AgCuAs2S2 [Pmn21, #31]
functional: DFT-PBE
lattice constant a: 3.893 Å
lattice constant b: 11.88 Å
lattice constant c: 5.706 Å
density: 4.848 g/cm³
mean distance to the nearest neighbour: 2.329 Å
shortest distance between two atoms: 2.255 Å

GaN [Cmc2<sub>1</sub>], under +1.5% of biaxial strain in the (11-20) plane
functional: DFT-PBE
lattice constant a: 3.191 Å
lattice constant b: 5.656 Å
lattice constant c: 5.320 Å

In<sub>2</sub>Al<sub>2</sub>AsSb<sub>3</sub> [Pm], Ge replacing As (GeAs) (site 1 of 2), 1 in 4
functional: DFT-r2SCAN
lattice constant a: 8.829 Å
lattice constant b: 4.406 Å
lattice constant c: 12.52 Å
mean distance from the doped site to its 4 nearest neighbours: 2.552 Å
change in volume per atom: 0.106 %

rock salt BaTe
functional: DFT-PBEsol
lattice constant a: 6.949 Å
density: 5.244 g/cm³
mean distance to the nearest neighbour: 3.475 Å
shortest distance between two atoms: 3.475 Å
lab value: a = 6.99 Å (rock-salt, 298 K), density = 5.13 g/cm³ (298 K)

SnGePCl [Pmn21]
functional: rev-vdW-DF2
lattice constant a: 3.930 Å
lattice constant b: 10.51 Å
lattice constant c: 4.799 Å
density: 4.317 g/cm³
mean distance to the nearest neighbour: 2.529 Å
mean spacing of the layers: 10.51 Å

MoPt2-type VNi<sub>2</sub>
functional: DFT (LDA)
lattice constant a: 2.462 Å
lattice constant b: 3.496 Å
lattice constant c: 7.420 Å
lab value: a = 2.559, b = 3.549, c = 7.641 Å (diffraction, on the paper's own axes)

GeSiN2O [Cm], C substituting for N (next to 2 Ge and 1 Si), 1 in 12
functional: DFT-PBE
lattice constant a: 5.694 Å
lattice constant b: 9.169 Å
lattice constant c: 5.072 Å
mean distance from the doped site to its 3 nearest neighbours: 1.874 Å
change in volume per atom: 0.956 %

orthorhombic PtSi, under -2% of biaxial strain in the (001) plane
functional: DFT-PBEsol
lattice constant a: 5.473 Å
lattice constant b: 3.535 Å
lattice constant c: 6.034 Å
lab value: PtSi (Pnma): a = 5.577, b = 3.587, c = 5.916 Å (diffraction, on the paper's own axes)

HfSe2, sheet, under -0.8% of biaxial strain in its plane
functional: DFT-PBEsol
lattice constant a: 3.678 Å
height between the outermost atoms: 3.177 Å

MoAl<sub>2</sub> [Cmmm], Ga replacing Al (GaAl) (site 2 of 3), 1 in 36
functional: DFT-r2SCAN
lattice constant a: 4.098 Å
lattice constant b: 12.06 Å
lattice constant c: 3.650 Å
mean distance from the doped site to its 12 nearest neighbours: 2.761 Å
change in volume per atom: 0.061 %

wurtzite GeC [P6<sub>3</sub>mc], P replacing Ge (PGe), 1 in 24
functional: DFT-PBE
lattice constant a: 3.242 Å
lattice constant c: 5.332 Å
mean distance from the doped site to its 4 nearest neighbours: 1.849 Å
change in volume per atom: -0.630 %

Na<sub>2</sub>GeTeO<sub>6</sub> [R3]
functional: DFT-PBEsol
lattice constant a: 5.135 Å
lattice constant c: 16.00 Å
density: 4.666 g/cm³
mean distance to the nearest neighbour: 1.995 Å
mean distance from Na to its 6 nearest neighbours: 2.410 Å

W<sub>4</sub>Se<sub>5</sub>Te<sub>3</sub> [P3m1]
functional: PBE+D3(BJ)
lattice constant a: 3.360 Å
lattice constant c: 26.27 Å

InGa<sub>2</sub>Al<sub>3</sub>N<sub>6</sub> [P3m1], C replacing N (CN) (site 6 of 6), 1 in 18
functional: DFT-PBEsol
lattice constant a: 3.199 Å
lattice constant c: 15.69 Å
mean distance from the doped site to its 3 nearest neighbours: 1.964 Å
change in volume per atom: 0.353 %

SnGe<sub>5</sub>N<sub>8</sub> [R-3m]
functional: DFT-PBE
lattice constant a: 5.968 Å
lattice constant c: 14.75 Å

HfSnTe4, sheet
functional: DFT (LDA)
lattice constant a: 3.867 Å
lattice constant b: 7.063 Å
mean distance to the nearest neighbour: 2.851 Å
height between the outermost atoms: 3.512 Å
mean distance from Hf to its 6 nearest neighbours: 2.838 Å

CuO [P4<sub>2</sub>/mmc]
functional: DFT (LDA)
lattice constant a: 2.859 Å
lattice constant c: 5.058 Å

MoVS<sub>4</sub> [P-6m2], Cl replacing S (Cl<sub>S</sub>) (next to 3 Mo), 1 in 16
functional: PBE+D3(BJ)
lattice constant a: 3.137 Å
lattice constant c: 11.69 Å
mean distance from the doped site to its 3 nearest neighbours: 2.453 Å
change in volume per atom: -1.393 %

YAl<sub>2</sub> [I4<sub>1</sub>/amd]
functional: DFT-PBE
lattice constant a: 5.568 Å
lattice constant c: 7.871 Å
density: 3.888 g/cm³
mean distance to the nearest neighbour: 2.944 Å
mean distance from Y to its 16 nearest neighbours: 3.300 Å
lab value: YAl2 (Fd-3m): density = 3.933 g/cm³ (X-ray density)

MgZnSi<sub>2</sub>O<sub>6</sub> [R3], Ga replacing Si (GaSi) (site 2 of 2), 12.5% Ga
functional: DFT-PBE
lattice constant a: 4.839 Å
lattice constant c: 13.86 Å
mean distance from the doped site to its 6 nearest neighbours: 1.978 Å
change in volume per atom: 1.867 %

TiN, (110)-oriented slab, about 9 Å thick
functional: DFT-PBE
lattice constant a: 3.005 Å
lattice constant b: 4.249 Å
mean distance to the nearest neighbour: 2.050 Å
height between the outermost atoms: 7.448 Å

Mg<sub>3</sub>FeF<sub>8</sub> [Cmmm]
functional: DFT-PBEsol
lattice constant a: 6.557 Å
lattice constant b: 6.578 Å
lattice constant c: 6.218 Å

Ge<sub>2</sub>SiN<sub>4</sub> [I-42d], In replacing Si (InSi), 1 in 4
functional: DFT-r2SCAN
lattice constant a: 6.780 Å
lattice constant c: 6.822 Å
mean distance from the doped site to its 4 nearest neighbours: 2.074 Å
change in volume per atom: 4.835 %

B2 CoTi
functional: DFT-PBE
lattice constant a: 2.985 Å
density: 6.670 g/cm³
mean distance to the nearest neighbour: 2.585 Å
shortest distance between two atoms: 2.585 Å
lab value: a = 2.986 Å (powder, X-ray diffraction)

GaAlN<sub>2</sub> [Cm], B replacing Ga (BGa) (site 3 of 3), 1 in 9
functional: DFT-PBE
lattice constant a: 11.53 Å
lattice constant b: 3.138 Å
lattice constant c: 7.432 Å
mean distance from the doped site to its 4 nearest neighbours: 1.672 Å
change in volume per atom: -3.273 %

delta-MoN [P6<sub>3</sub>mc], W replacing Mo (WMo) (site 2 of 2), 1 in 16
functional: DFT-r2SCAN
lattice constant a: 5.733 Å
lattice constant c: 5.648 Å
mean distance from the doped site to its 6 nearest neighbours: 2.158 Å
change in volume per atom: 0.045 %

Ag<sub>2</sub>InN<sub>2</sub>I [I-4m2]
functional: DFT-PBEsol
lattice constant a: 4.258 Å
lattice constant c: 11.40 Å
density: 7.797 g/cm³
mean distance to the nearest neighbour: 2.343 Å
shortest distance between two atoms: 2.198 Å

MoS2, sheet
functional: DFT-PBE
lattice constant a: 3.183 Å
height between the outermost atoms: 3.128 Å

MgHgZn<sub>3</sub>S<sub>5</sub> [Cm]
functional: DFT-PBEsol
lattice constant a: 6.739 Å
lattice constant b: 3.891 Å
lattice constant c: 16.20 Å

Ba<sub>2</sub>FeTaO<sub>6</sub> [P4/mmm], H replacing O (HO) (next to 2 Fe), 8.33% H
functional: DFT (LDA)
lattice constant a: 3.988 Å
lattice constant c: 7.874 Å
mean distance from the doped site to its 2 nearest neighbours: 2.085 Å
change in volume per atom: -0.400 %

Cu3Au-type HfRh<sub>3</sub>
functional: DFT-PBE
lattice constant a: 3.946 Å
density: 13.17 g/cm³
mean distance to the nearest neighbour: 2.790 Å
shortest distance between two atoms: 2.790 Å
lab value: a = 3.912 Å (experimental value quoted from earlier work)

rutile TiO<sub>2</sub>, Si replacing Ti (SiTi), 1 in 8
functional: DFT-PBEsol
lattice constant a: 4.551 Å
lattice constant c: 2.920 Å
mean distance from the doped site to its 6 nearest neighbours: 1.828 Å
change in volume per atom: -2.949 %